DFT results

compound	space group	functional	remark	result	lab value
ZnInPS	Pmn21	hybrid DFT (HSE06)	-	formation energy -0.60 eV/atom	-
hexagonal antiperovskite Ba3SbN	-	DFT (r2SCAN)	-	formation energy -1.09 eV/atom	-
Rb-Pt-Tl compound RbPtTl	P63/mmc	a learned potential, on a structure that the potential relaxed and DFT didn't	-	volume by a learned potential, on a structure that it relaxed and DFT didn't 30.89 Å³ per atom; formation energy by a learned potential, on a structure that it relaxed and DFT didn't 0.014 eV per atom; energy above rivals by a learned potential, on a structure that it relaxed and DFT didn't 141 meV per atom	-
Rb3TmU3O12 (rubidium thulium uranium oxide)	R-3m	DFT (r2SCAN)	4f levels left out	computed band gap 2.19 eV	-
BaI2Cl4	I4/mmm	DFT (r2SCAN)	-	density 3.30 g/cm³; cohesive energy 2.69 eV/atom	-
galena (PbS)	Fm-3m	r²SCAN+rVV10	-	electron effective mass 0.19 m_e	electron mass = 0.16 m_e (halite, density-of-states)
LiSi2N3	Cmc21	hybrid DFT (HSE06)	-	computed least direct gap 6.99 eV; density 3.02 g/cm³; energy above competing phases -106 meV/atom	-
A15 trimolybdenum silicide	Pm-3n	isotropic Eliashberg theory in PBEsol	-	superconducting temperature by isotropic Eliashberg theory 0.6 K	superconducting temperature = 1.3 K
LiCu2Br3 (lithium copper bromide)	Imm2	DFT (r2SCAN)	-	computed band gap 1.64 eV	-
Tb2RhSi3 (terbium rhodium silicide)	P6/mmm	DFT (r2SCAN)	4f moments left out	magnetic moment 0.00 μB/atom	-
Heusler CuAuZn2	Fm-3m	DFT (r2SCAN)	-	density 11.48 g/cm³; energy above competing phases 18 meV/atom; cohesive energy 2.70 eV/atom; states at Fermi level 0.23 per eV per atom	-
Li-Rh-In compound Li2RhIn	F-43m	DFT (r2SCAN)	-	share of sunlight that a flat surface absorbs 29 %; plasmonic quality −ε1/ε2 at 633 nm 0.91; reflectance at 633 nm 68 %; transmittance of daylight through a film 10 nm thick 36 %; contrast of the reflectance between polarisations at 633 nm 0 points; ratio of the second-greatest to the greatest of the three principal plasma energies 1	-